Simulation summary

DFT (PBEsol) run on BiF3 (space group Pnma) finished: cell volume per atom = 13.3 Å3/atom; vs measured: BiF3 (Fm-3m): volume = 12.09 Å³/atom (295 K, diffraction)
DFT (LDA) run on GeScSbTe4, sheet (remark: doubtful) finished: VBM depth below vacuum = 5.20 eV
MACE-MPA-0 (machine-learned potential) run on tetragonal Al2 As1 P1 (space group P-4m2) finished: Voigt–Reuss–Hill shear modulus = 40.89 GPa, E_VRH = 106.8 GPa, stiffness matrix element C11 = 155.8 GPa, stiffness matrix element C12 = 44.46 GPa, stiffness matrix element C13 = 74.27 GPa, stiffness matrix element C33 = 127.9 GPa
PET-OMat-S (machine-learned potential) run on trigonal Mg5 S7 Se1 Zn3 (space group P3m1) finished: Voigt–Reuss–Hill shear modulus = 21.76 GPa, E_VRH = 57.98 GPa, stiffness matrix element C11 = 87.81 GPa, stiffness matrix element C12 = 44.88 GPa, stiffness matrix element C13 = 38.34 GPa, stiffness matrix element C33 = 99.80 GPa
DFT (LDA) run on tetragonal C1 Mo1 Si1 (space group I4mm) (remark: doubtful: it includes the strain energy of another functional's geometry) finished: E_f = 0.45 eV atom⁻¹
DFT (r2SCAN) run on orthorhombic C1 Ge2 Te6 (space group C222) (remark: doubtful) finished: electronic density of states near the Fermi level (within about 0.2 eV) = 0.157 states/eV per atom
GW (G0W0@LDA) run on rhombohedral Pb2 S1 Te1 (space group R-3m) finished: theoretical minimum direct energy gap = 0.802 eV
rev-vdW-DF2 run on hexagonal Mo3 Se4 Te4 W1 (space group P-6m2), (0001) plane strained biaxially by +1% finished: E_strain = 2.368 meV atom⁻¹, average in-plane stress (tensile positive) = 1.717 GPa
DFT (r2SCAN) run on monoclinic Ni3 Pd1 Si4 (space group Pm), (100) plane strained biaxially by +2% finished: electronic density of states near the Fermi level (within about 0.2 eV) = 0.314 states/eV per atom
GLLB-SC run on tetragonal Hf3 O8 Zr1 (space group P-42m) finished: me* = 1.17 m₀
DFT (PBE) run on orthorhombic As2 O5 Si1 (space group Cmc21), cell parameters taken from Sb2SiO5 finished: average nearest-neighbor distance ⟨dNN⟩ = 1.732 Å
GW (G0W0@PBE) run on wurtzite GaP (space group P63mc) finished: theoretical minimum direct energy gap = 2.247 eV; vs measured: GaP (P63mc): band gap = 2.19 eV (nanostructure, film, 10 K, photoluminescence excitation)